DFT results

In2SeS (R3m, rhombohedral) / PBE+rVV10L / calculated minimum direct band gap 0.463 eV
Ti3CN2 (P-3m1, trigonal) / DFT-PBE / electronic density of states near the Fermi level (within about 0.4 eV) 0.372 states/eV per atom
PdNiGe (P4/nmm, tetragonal), neutral vacancy on the Pd sublattice (VPd), 24-atom supercell, referenced to the pure elements / DFT-PBE / energy of formation 1.4 eV
TiTaSi2 (Immm) / DFT-PBE / lattice parameter along the a axis 3.576 Å / unit cell dimension b 4.556 Å / unit-cell parameter c 7.526 Å / density 7.721 g cm⁻³ / mean nearest-neighbour distance 2.582 Å / minimum distance between any two atoms 2.569 Å
Nb2AsP (100) surface (Imm2, orthorhombic), 6.7 Å slab / DFT (LDA) / electronic density of states near the Fermi level (within about 0.2 eV) 0.696 states/eV per atom
face-centered cubic Cu (110) surface, 7.5 Å slab / DFT-PBE / work function Φ 4.1 eV [measured: work function 4.5 eV (single crystal, (110) face, angle-resolved photoemission)]
Sc6In2CN (Fm-3m, cubic) / DFT-PBE / formation energy from the elements -0.9 eV/atom
B20 NiSi (001) surface, 8.9 Å slab / DFT-PBE / electronic density of states near the Fermi level (within about 0.2 eV) 0.311 states/eV per atom
BN (F-43m), (110) surface, 7.6 Å film / PBE0@PBE / calculated minimum direct band gap 5.363 eV [measured: BN (hexagonal (layered), P63/mmc): smallest direct gap 6.42 eV (film, 300 K, photocurrent excitation spectroscopy)]
BaFe2PAs (I4mm, tetragonal) / WC / electronic density of states near the Fermi level (within about 0.2 eV) 0.578 states/eV per atom
CoNiSi4 (R-3m), Pt substituting for Co, 1 in 4 / DFT (r2SCAN) / electronic density of states near the Fermi level (within about 0.4 eV) 0.163 states/eV per atom
AlCu (P4/mmm), neutral Al vacancy, under +1.5% of biaxial strain in the (001) plane, 32-atom cell, Cu-rich / DFT-PBE (remark: doubtful: it includes the strain energy of another functional's geometry) / energy of formation -0.1 eV